Ni3Fe4(PO4)6 (P-1): theory against experiment

### Volume
| source | value | notes |
|---|---|---|
| r2SCAN+U | 10.92 Å³/atom | calculated |
| lab | 11.16 Å³/atom | 293 K, diffraction |